Ca₁₀O₂₆P₆ [#1]
functional: HSE06
theoretical smallest direct gap: 4.87 eV

Ag4TeO5 [C2/c]
functional: HSE06
theoretical smallest direct gap: 1.00 eV

Sb3(AsN2)(N3)8 [P-1]
functional: r²SCAN+rVV10
theoretical smallest direct gap: 1.76 eV

Ta2O5 [Pnma]
functional: HSE06
theoretical smallest direct gap: 4.88 eV
measured: Ta2O5 (Amm2): band gap = 4.0 eV (powder, diffuse reflectance)

TiNa₂As₂ [#72]
functional: PBEsol
theoretical smallest direct gap: 0.28 eV

monoclinic GaAlO3 [C2/m]
functional: HSE06
theoretical smallest direct gap: 5.26 eV
measured: GaAlO3 (alloy, R-3c): band gap = 6.45 eV (film, XPS energy-loss onset)

BeZnMg₂Te₄ [#82]
functional: HSE06
theoretical smallest direct gap: 3.08 eV

ordered Ge₀.₁Si₀.₉ [#82]
functional: HSE06+D3
theoretical smallest direct gap: 1.78 eV
theoretical electronic band gap Eg with SOC included: 1.04 eV
theoretical density: 2.73 g/cc
energy above the lowest-energy combination of other phases: 4 meV atom⁻¹

TaNaN₂ [#166]
functional: r²SCAN+rVV10
theoretical smallest direct gap: 2.22 eV

ordered Hg₀.₅Cd₀.₅Te₀.₅Se₀.₅ [#160]
functional: HSE06
theoretical smallest direct gap: 0.40 eV

SnHfLi₃N₃ [#156]
functional: HSE06
theoretical smallest direct gap: 1.92 eV

Ba₂CaB₂O₆ [#12]
functional: HSE06
theoretical smallest direct gap: 5.89 eV

ordered Hf₀.₅Ti₀.₅NI [#13]
functional: HSE06
theoretical smallest direct gap: 1.38 eV
theoretical electronic band gap Eg with SOC included: 1.29 eV

In2AsTe [P-3m1]
functional: HSE06
theoretical smallest direct gap: 0.78 eV
theoretical electronic band gap Eg with SOC included: 0.70 eV

Sn₅Sb₅O₁₇F₃ [#1]
functional: HSE06+D3
theoretical smallest direct gap: 2.18 eV
theoretical electronic band gap Eg with SOC included: 2.15 eV
theoretical density: 6.51 g/cc
energy above the lowest-energy combination of other phases: 74 meV atom⁻¹

hydroxylherderite (CaBePO₅H)
functional: HSE06
theoretical smallest direct gap: 7.83 eV

NbCuBa₂O₆ [#225]
functional: HSE06
theoretical smallest direct gap: 2.09 eV

Ga₃Tl₂Li₃K₄F₁₈ [#164]
functional: r2SCAN
theoretical smallest direct gap: 6.00 eV

LiBC [P63/mmc]
functional: HSE06
theoretical smallest direct gap: 1.95 eV

K4Zn5W6O25 [R3]
functional: HSE06
theoretical smallest direct gap: 5.19 eV
theoretical electronic band gap Eg with SOC included: 5.12 eV

HfSrN₂ [#33]
functional: r2SCAN
theoretical smallest direct gap: 2.59 eV

MoB2O6 [Pmn21]
functional: r²SCAN+U
theoretical smallest direct gap: 3.41 eV
theoretical electronic band gap Eg with SOC included: 3.07 eV

Cu₃AsS₄ [#31]
functional: r²SCANh
theoretical smallest direct gap: 0.97 eV
theoretical density: 4.52 g/cc
energy above the lowest-energy combination of other phases: -6 meV atom⁻¹
measured: smallest direct gap = 1.44 eV (optical and photocurrent spectra), density = 4.46 g/cm³ (enargite, natural mineral, 1.1% Sb, 0.8% Fe)

AgY₂LiTe₄ [#81]
functional: HSE06
theoretical smallest direct gap: 1.39 eV

NaScTiO4 [Pnma]
functional: HSE06
theoretical smallest direct gap: 4.24 eV

NbSb₃O₈ [#2]
functional: PBEsol
theoretical smallest direct gap: 1.89 eV

GaMgBaLiSiN₄ [#77]
functional: r²SCAN+rVV10
theoretical smallest direct gap: 2.96 eV

GaV(P2O7)2 [P21]
functional: HSE06
theoretical smallest direct gap: 2.49 eV
theoretical electronic band gap Eg with SOC included: 2.49 eV

Pt₃Zr₃Sb₄ [#220]
functional: HSE06
theoretical smallest direct gap: 1.37 eV
theoretical electronic band gap Eg with SOC included: 1.04 eV

gadolinium disilicate [#14]
functional: HSE06
theoretical smallest direct gap: 6.43 eV

palladium monoselenide [#84]
functional: HSE06
theoretical smallest direct gap: 0.71 eV
theoretical density: 7.75 g/cc
measured: density = 7.8 g/cm³

ordered MgSnAs₁.₅P₀.₅ [#5]
functional: HSE06
theoretical smallest direct gap: 1.49 eV